First-principles data

1. B1 NbC(001), 13.3 Å film: PBE electronic density of states near the Fermi level (within about 0.2 eV) 0.343 states/eV per atom
2. hcp Co: PBEsol lattice parameter a 2.458 Å, lattice parameter c 3.968 Å, calculated density 9.430 g/cm³, average nearest-neighbor distance 2.439 Å, shortest interatomic distance 2.439 Å; vs measured: a = 2.507, c = 4.069 Å (hcp, 298 K), density 8.85 g/cm³ (ε, hexagonal)
3. tetragonal Al1 Ge1 Na1 (#129), tin substitutional on germanium, 1 in 8: PBE lattice parameter a 4.218 Å, lattice parameter c 7.519 Å, ⟨d_NN⟩ (dopant site, 4-fold coordination) 2.807 Å, relative variation of the volume per atom 2.295 %
4. rhombohedral Ca2 N1(11-20) (#166), 7.2 Å film: MACE-MPA-0 (machine-learned potential) surface energy γ 0.76 J/m²
5. rhombohedral ordered Ge0.5Si2.5N4 (#166), neutral silicon vacancy defect (4-fold site), 28-atom cell, from the pure elements: LDA (remark: doubtful: it includes the strain energy of another functional's geometry) formation energy 10.48 eV
6. open-framework Si (Si24), (001) facet, 12.8 Å film, hydrogen-capped: PBE EA 3.87 eV
7. In2GaAlAs4 (Cm), (010) surface, 8.4 Å film: LAK EA 3.77 eV
8. MnPtSb (F-43m), (110) surface, 4.4 Å film: PBE E_vac − E_F 4.40 eV
9. TaWGeSi3 (Amm2), (010) surface, 6.9 Å film: PBEsol E_vac − E_F 4.32 eV
10. trigonal S1 Se1 Te1 Zn3 (#156), neutral tellurium self-interstitial, 36-atom cell, from the pure elements: PBE formation energy 2.42 eV
11. Hf2Se3S (Cm): PBE+D3(BJ) harmonic average of the effective mass of holes over crystal directions 0.315 m₀
12. trigonal As2 Ga2 In1 Sb1 (#156): PBE lattice parameter a 4.282 Å, lattice parameter c 10.49 Å, calculated density 5.242 g/cm³, average nearest-neighbor distance 2.542 Å, shortest interatomic distance 2.488 Å
13. monoclinic Ga2 Ni3 Sn2 (#12): optB86b-vdW electronic density of states near the Fermi level (within about 0.2 eV) 0.344 states/eV per atom
14. ScCu2N2I (P-6m2), (11-20) surface, 9.7 Å film: r²SCAN surface energy γ 0.42 J/m²
15. 1T-HfS2 (P-3m1): PBE+D3(BJ) mean atomic volume 21.5 Å3/atom
16. trigonal ordered In0.25Ga0.75Se0.75S0.25 (#156), chlorine substitutional on selenium (site 1 of 3), 1 in 12: MACE-MPA-0 (machine-learned potential) (remark: doubtful: it includes the strain energy of another functional's geometry) substitution energy -0.08 eV
17. tetragonal Ba1 Ge1 Mn1(100) (#129), 7.9 Å film: LDA (remark: doubtful: this method may have relaxed the cell to another structure than the given one) electronic density of states near the Fermi level (within about 0.2 eV) 0.926 states/eV per atom, degree of spin polarisation around E_F 4.39 %, maximum site-projected spin moment 1.997 μ_B
18. rhombohedral ordered CdS0.25Se0.25Te0.5 (#160): Stillinger-Weber (force field) K_0 48 GPa
19. orthorhombic ordered In0.4Ga0.4Al0.2P(010) (#44), 7.9 Å film: TPSS calculated smallest valence-to-conduction band gap at the same k-point 1.566 eV
20. orthorhombic ordered Ge0.5Si0.5O2 (#65), neutral germanium vacancy defect, under +1.6% of biaxial strain in the (001) plane ({001} on the underlying tetragonal axes), 24-atom cell: PBE average outward movement of the atoms coordinating the defect site 0.091 Å, maximum host-atom displacement 0.142 Å
21. monoclinic Ca1 Se1 Te3 Y2 (#6): PBEsol heat of formation -1.58 eV per atom
22. Al2NP (R3m), (11-20) surface, 5.2 Å film: PBEsol surface energy γ 0.88 J/m²
23. orthorhombic As1 Ru1 Sb1 (#31), germanium substitutional on arsenic, under -1% of biaxial strain in the (010) plane (on the ordered crystal's own axes), 1 in 8: PBE substitution energy 0.68 eV
24. GaAl2N3, (010) film, about 14 Å thick ({110} on the underlying cubic axes), with In for the outermost Al: LDA E_vac − E_VBM 4.93 eV
25. rhombohedral ordered Si0.5Ge0.5 (#166), arsenic substitutional on germanium (next to 4 Ge), 1 in 16: PW91 (remark: doubtful: it includes the strain energy of another functional's geometry) substitution energy 0.50 eV
26. triclinic ordered In0.8Al0.2P0.6As0.4 (#1): PBE calculated band-gap energy 0.38 eV
27. Bi1 In1, (100)-cut slab, about 12 Å thick, with P for the outermost Bi: WC (remark: doubtful) electronic density of states near the Fermi level (within about 0.2 eV) 0.256 states/eV per atom
28. tetragonal O4 Ti1 V1(100) (#113), 6.8 Å film: r²SCAN E_vac − E_F 5.55 eV
29. monoclinic ordered Mo0.5W0.5Te2 (#12), two-dimensional crystal, 1 layer: LDA EA 4.10 eV
30. monoclinic Ni3 Sb2 Sn2 (#12): MACE-MPA-0 (machine-learned potential) K_0 92 GPa
31. monoclinic N8 Nb4 Ta3 V1 (#8): PBEsol mean atomic volume 10.4 Å3/atom
32. chalcopyrite AgGaS2 (I-42d), neutral Ag-on-Ga antisite, 32-atom cell: PBE calculated largest gap near E_F 0.840 eV, calculated gap between the highest occupied and lowest unoccupied levels 0.000 eV; vs measured: undoped AgGaS2 (I-42d): band gap 2.7 eV (77 K, photoluminescence excitation)